DFT results

PBEsol+D3(BJ) gives BaRaCaSeO<sub>6</sub> (F-43m) (remark: without LO-TO splitting) a highest-frequency Γ mode without LO–TO splitting of 706 cm^-1.
DFT-r2SCAN predicts that Nb<sub>8</sub>V (I4/mmm) (remark: without LO-TO splitting) has a highest-frequency Γ mode without LO–TO splitting of 196 cm^-1.
TM predicts that Cs<sub>2</sub>Na<sub>2</sub>TiTe<sub>4</sub> (C222) has a computed band-gap energy of 1.53 eV.
r2SCAN+SOC gives Ag<sub>4</sub>CuSi (P4/mmm) an atomic volume of 18.0 Å3/atom.
CHGNet 0.3.0 (machine-learned potential) gives Zn<sub>4</sub>S<sub>3</sub>Se (P-4m2) (at p = 4 GPa) (remark: without LO-TO splitting) a highest-frequency Γ mode without LO–TO splitting of 286 cm^-1.
DD-r2SCANH gives Rb<sub>2</sub>HfI<sub>6</sub> (R-3) a computed lowest direct bandgap of 4.121 eV.
GFN1-xTB (tight binding) gives Sn<sub>2</sub>GeSi (P-4m2) a Voigt–Reuss–Hill shear modulus of 17.71 GPa, a Young's modulus (Voigt–Reuss–Hill average) of 48.76 GPa, a C11 of 90.29 GPa, a C12 of 54.13 GPa, a C13 of 55.45 GPa and a C33 of 83.35 GPa.
DFT-r2SCAN predicts that W2MoGeC4 (P3m1) (+1% biaxial strain in the (11-20) plane) has a unit cell dimension a of 3.190 angstrom, a c-axis length of 11.65 angstrom, a calculated density of 9.553 g/cm3, an average nearest-neighbor distance ⟨d<sub>NN</sub>⟩ of 1.996 angstrom, a min. C–1NN distance of 1.945 angstrom and a first-shell C bond distance (max.) of 2.105 angstrom.
DFT-PBEsol gives Li<sub>2</sub>Mg<sub>2</sub>AlGaO<sub>6</sub> (C2) (remark: without LO-TO splitting) a highest-frequency Γ mode without LO–TO splitting of 603 cm^-1.
DFT-HSE06 gives AuGaSe<sub>2</sub> (P4<sub>2</sub>/m) (ε<sub>biax</sub> = +1% in the (110) plane) an atomic volume of 34.4 Å3/atom.
HISS+SOC predicts that Al<sub>2</sub>BiSbO<sub>8</sub> (Immm) has a computed band-gap energy of 3.71 eV.
r2SCAN+SOC gives Pb<sub>5</sub>C<sub>2</sub>Ge<sub>3</sub> (R3m) (at p = 4 GPa) an atomic volume of 24.7 Å3/atom.
HISS gives Mg<sub>2</sub>HfTiO<sub>6</sub> (R3) a directional harmonic mean hole mass ⟨1/m<sub>h</sub>*⟩⁻¹ of 4.512 m₀, a Voigt–Reuss–Hill shear modulus of 106.8 GPa, a Young's modulus (Voigt–Reuss–Hill average) of 270.4 GPa, a maximum phonon frequency at Γ (simulation cell) of 808.2 cm^-1, a ΔH<sub>mix</sub> relative to MgTiO<sub>3</sub> (R3c) and MgHfO<sub>3</sub> (R3c) of 14.62 meV atom⁻¹ and a Poisson's ratio ν<sub>H</sub> in the Hill approximation of 0.267.
DFT (LDA) predicts that Ge<sub>2</sub>Si<sub>3</sub> (R-3m) has an atomic volume of 20.4 Å3/atom.
DFT-HSE06 predicts that Ta<sub>2</sub>Ti<sub>2</sub>VN<sub>5</sub> (P-6m2) has an average DOS within approximately ±0.2 eV of the Fermi level of 0.362 states/eV per atom.
r2SCAN+rVV10 predicts that Lu2NiZnSi2 (Pmm2) has an E<sub>form</sub> of -0.74 eV atom⁻¹.
DFT-r2SCAN gives Na<sub>2</sub>N<sub>3</sub>I (P4/mbm) an E<sub>form</sub> of -0.59 eV atom⁻¹.
r2SCAN+rVV10 predicts that Al<sub>2</sub>PSbO<sub>8</sub> (Cmmm) has an E<sub>form</sub> of -2.53 eV atom⁻¹.
M08-SO predicts that magnesium pyrovanadate (C2/m) has a computed lowest direct bandgap of 7.416 eV.
DFT-r2SCAN gives CaZn<sub>7</sub>O<sub>8</sub> (P3m1) (ε<sub>biax</sub> = +2.25% in the (10-10) plane) a computed lowest direct bandgap of 1.433 eV.
DFT-PBEsol predicts that GeO2 (Pna21) has an atomic volume of 15.6 Å3/atom. As measured, GeO2 (P42/mnm) has a volume of 9.21 Å³/atom (diffraction).
DFT-PBEsol predicts that ScGaAl<sub>3</sub>As<sub>5</sub> (Imm2) has a frequency of the lowest Γ-point optical mode (negative values denote imaginary frequencies) of 37.09 cm^-1.
DFT-r2SCAN predicts that Cs2RbIrO6 (Fm-3m) (remark: doubtful) has a directional harmonic mean hole mass ⟨1/m<sub>h</sub>*⟩⁻¹ of 6.162 m₀.
PET-OMat-S (machine-learned potential) gives In<sub>4</sub>Al<sub>2</sub>NSb<sub>5</sub> (Pm) an atomic volume of 30.3 Å3/atom.
DFT-HSE06 gives SrYAgSe<sub>3</sub> (Cmcm) a computed band-gap energy of 2.22 eV.
DFT-PBEsol predicts that Hg<sub>3</sub>S<sub>2</sub>Te (I-4m2) (remark: metallic, and in good metals electrons carry most of the heat; the lattice part leaves out scattering by electrons, so may be too high) has a frequency of the lowest Γ-point optical mode (negative values denote imaginary frequencies) of 17.27 cm^-1, an average κ<sub>L</sub> at room temperature of 0.571 W m⁻¹ K⁻¹, a κ<sub>L</sub> perpendicular to c at room temperature of 0.650 W m⁻¹ K⁻¹ and an average κ<sub>L</sub> at room temperature (isotopically pure) of 0.572 W m⁻¹ K⁻¹.
DFT-HSE06 predicts that CdZn<sub>4</sub>S<sub>5</sub> (R3m) (shear strain of +1.8% between the [0001] and [11-20] directions) has an average nearest-neighbor distance ⟨d<sub>NN</sub>⟩ of 2.363 angstrom, a min. Zn–1NN distance of 2.343 angstrom and a first-shell Zn bond distance (max.) of 2.379 angstrom.
HSE06+D3(BJ) predicts that nitrogen (C2/c) (at p = 8 GPa) has a computed band-gap energy of 8.45 eV. When N2 (Pa-3) is measured, the optical gap is 8.5 eV (film, 6 K, VUV absorption).
SOGGA gives vanadium ditelluride (P-6m2) (under biaxial strain of +2% in the (0001) plane, other dimensions fixed) a computed band-gap energy of 0.00 eV.
DFT-PBEsol predicts that Ti3Cu2Al3 (P3m1) has an atomic volume of 15.3 Å3/atom.
GW (G0W0 from PBEsol) predicts that Zn<sub>5</sub>SSe<sub>4</sub> (R3m) (ε<sub>biax</sub> = -1.2% in the (11-20) plane) has a computed lowest direct bandgap of 2.476 eV. As measured, ZnS0.2Se0.8 (P63mc) has a band gap of 2.84 eV (nanostructure, UV-vis absorption edge).
optB88-vdW predicts that SrAg<sub>2</sub>InGe (Imm2) has an average DOS within approximately ±0.2 eV of the Fermi level of 0.400 states/eV per atom.